Computed values

* C40 VSi2: r²SCAN shear modulus 163 GPa, elastic modulus 379 GPa; vs measured: shear modulus = 147.9 GPa (single crystal, Hill average of measured single-crystal elastic constants), Young's modulus = 331 GPa